- C14 Laves phase TaFe₂: r²SCAN volume 14 Å^3/atom
- thortveitite-type Mn2P2O7 (C2/m): PBE0 volume 12 Å^3/atom [lab value: volume 11.45 Å³/atom (diffraction)]